According to hybrid DFT (HSE06), rhombohedral ZnYAsO (space group R-3m) has a computed band gap of 1.48 eV. Experiment gives ZnYAsO (P4/nmm) a band gap of 1.9 eV (optical).

According to the study of a magnetic slab (r²SCAN), orthorhombic ZnMn2MgRb2As4 (space group C222) has a surface moment enhancement Δm of the element with the largest magnetic moment of 0.00 Bohr magnetons.

At the r²SCAN+rVV10 level, cubic Sr4Sb6O19 (space group I23) (face: (3 2 1)) (remark: with most of the surface rearranged) shows a Wulff-averaged surface energy of 1.46 J m-2, a flatness of the equilibrium crystal habit of 1, an elongation of the Wulff shape of 1, a sphericity Ψ of the equilibrium particle shape of 0.96 and a ΔE_f (5 nm particle) of -2.047 eV per atom.

At the r²SCAN+rVV10 level, orthorhombic Ga2Cs3AsSe3 (space group Pnma) shows a crystallographic density D_x of 4.59 g cm⁻³, an energy relative to competing phases of 63 meV/atom and an atomization energy per atom of 3.23 eV per atom.

At the DFT (r2SCAN) level, the H interstitial in orthorhombic Sn2InRh (space group Cmce) shows a H binding energy (one added atom) of -0.26 eV, an excess volume of the cell with one added H atom over the pristine cell of 3.6 Å3 and a total magnetic moment of the cell with one extra H atom relative to the pristine cell of 0.00 Bohr magnetons.

At the r²SCAN+U level, orthorhombic MoBa2O5 (space group Pna2_1) shows a ΔE_f of -2.77 eV per atom.

At the hybrid DFT (HSE06) level, tetragonal Sr8SiTe5Br2 (space group I4/mmm) shows a computed band gap of 0.51 eV.

At the DFT (r2SCAN) level, triclinic Nb8Al7MnO31F (space group P1) shows a ΔE_f of -3.03 eV per atom.

According to r²SCAN+rVV10, tetragonal InBe2LiTe4 (space group I-4) has a bulk elastic modulus of 45 GPa.

According to r²SCAN+U, orthorhombic V10BaO15 (space group Cmce) has a shear modulus of 91 GPa and a modulus of elasticity in tension of 233 GPa.

According to DFT (r2SCAN), tetragonal AlSbO4 (space group I4_1md) has a V/N of 10.2 Å³ per atom.

According to DFT (r2SCAN), HfMnAs (space group Pnma) has a V/N of 15.9 Å³ per atom.

At the DFT (r2SCAN) level, orthorhombic AuTa2B(010) surface (space group Cmcm) shows a molecular H2O adsorption energy (DFT, r2SCAN) of -0.34 eV.

At the DFT (r2SCAN) level, tetragonal Pd4YRaGe2Si2(001) surface (space group P4/mmm) shows an electron work function of 1.55 eV.

At the r²SCAN+rVV10 level, trigonal Zn2LuCsTe4 (space group P-3m1) shows a crystallographic density D_x of 6.00 g cm⁻³, an energy relative to competing phases of 66 meV/atom and an atomization energy per atom of 3.35 eV per atom.

According to DFT (r2SCAN), B2 ReTi has a net magnetic moment μ of 0.00 μB/atom.